AlZnTi4N2 (P-6m2, No. 187); r2SCAN; calculated density 4.973 g/cm^3; average nearest-neighbor distance 2.254 angstrom; cell length a 2.988 angstrom; c-axis lattice parameter 13.47 angstrom; ⟨d⟩ from the Ti site to its 3 NNs 2.073 angstrom
K4OCl2 (I4/mmm, No. 139); PBEsol; calculated density 1.997 g/cm^3; average nearest-neighbor distance 2.693 angstrom; cell length a 5.069 angstrom; c-axis lattice parameter 15.74 angstrom; average K-site bond length (first coordination sphere) 2.529 angstrom
ScPt2Sn (P4/mmm); r2SCAN; calculated density 12.92 g/cm^3; average nearest-neighbor distance 2.864 angstrom; cell length a 4.418 angstrom; c-axis lattice parameter 3.647 angstrom; ⟨d⟩ from the Pt site to its 12 NNs 2.951 angstrom
VZr3O (Pm-3m, No. 221); r2SCAN; calculated density 6.508 g/cm^3; average nearest-neighbor distance 2.398 angstrom; cell length a 4.429 angstrom; ⟨d⟩ from the V site to its 12 NNs 3.132 angstrom
Al2NiMo (Fm-3m, No. 225), biaxial ε∥ = +2%, (001) plane; PBEsol; calculated density 6.384 g/cm^3; average nearest-neighbor distance 2.603 angstrom; d_min(Mo–first shell) 2.603 angstrom; first-shell Mo bond distance (max.) 2.603 angstrom; strain component in the direction normal to (001) -2.149 %
Al5AsSb4 (Cm, No. 8); r2SCAN; calculated density 4.127 g/cm^3; average nearest-neighbor distance 2.593 angstrom; cell length a 14.24 angstrom; b 4.301 angstrom; c-axis lattice parameter 10.52 angstrom; lattice angle β of the conventional cell 119.6 degrees
Cr3Si-type V3Ge, -0.5% [001] uniaxial strain; PBEsol; calculated density 7.192 g/cm^3; average nearest-neighbor distance 2.408 angstrom; d_min(V–first shell) 2.332 angstrom; first-shell V bond distance (max.) 2.890 angstrom; strain averaged over the two transverse directions 0.228 %
V2CrW3Pt6 (C2/m); PBEsol (remark: not the ground state); calculated density 18.01 g/cm^3; average nearest-neighbor distance 2.674 angstrom; cell length a 7.585 angstrom; b 8.010 angstrom; c-axis lattice parameter 5.993 angstrom; lattice angle β of the conventional cell 108.2 degrees
MgHg2Zn3S6 (P3m1); r2SCAN; calculated density 5.093 g/cm^3; average nearest-neighbor distance 2.388 angstrom; cell length a 3.950 angstrom; c-axis lattice parameter 19.64 angstrom; ⟨d⟩ from the S site to its 4 NNs 2.435 angstrom
AgTi3 (Pm-3n, No. 223); r2SCAN; calculated density 6.239 g/cm^3; average nearest-neighbor distance 2.633 angstrom; cell length a 5.115 angstrom; mean separation ⟨d⟩ between silver and its 12 closest neighbors 2.860 angstrom
BiInSb2Se6 (Cm); r2SCAN+D3(BJ); calculated density 6.319 g/cm^3; average nearest-neighbor distance 2.753 angstrom; cell length a 19.50 angstrom; b 4.029 angstrom; c-axis lattice parameter 7.014 angstrom; lattice angle β of the conventional cell 96.92 degrees
Zn3Hg3Mg2Se8 (P3m1, No. 156); r2SCAN; calculated density 5.875 g/cm^3; average nearest-neighbor distance 2.541 angstrom; cell length a 4.181 angstrom; c-axis lattice parameter 27.60 angstrom; ⟨d⟩ from the Se site to its 4 NNs 2.572 angstrom
scandium disilicide (Cmcm, No. 63); r2SCAN; calculated density 3.328 g/cm^3; average nearest-neighbor distance 2.571 angstrom; cell length a 3.744 angstrom; b 14.70 angstrom; c-axis lattice parameter 3.668 angstrom; ⟨d⟩ from the Sc site to its 10 NNs 2.818 angstrom
TiY3B8 (P6/mmm, No. 191); r2SCAN; calculated density 4.926 g/cm^3; average nearest-neighbor distance 2.093 angstrom; cell length a 6.486 angstrom; c-axis lattice parameter 3.710 angstrom; mean separation ⟨d⟩ between yttrium and its 12 closest neighbors 2.657 angstrom; mean separation ⟨d⟩ between titanium and its 12 closest neighbors 2.576 angstrom
Na2InI3 (Immm); r2SCAN; calculated density 4.038 g/cm^3; average nearest-neighbor distance 3.245 angstrom; cell length a 4.646 angstrom; b 6.734 angstrom; c-axis lattice parameter 14.23 angstrom; ⟨d⟩ from the In site to its 6 NNs 3.431 angstrom
ZrBaN2 (P4/nmm, No. 129); r2SCAN; calculated density 5.830 g/cm^3; average nearest-neighbor distance 2.237 angstrom; cell length a 4.170 angstrom; c-axis lattice parameter 8.404 angstrom; ⟨d⟩ from the Zr site to its 5 NNs 2.168 angstrom [measured: a = 4.161, c = 8.392 Å (powder, diffraction)]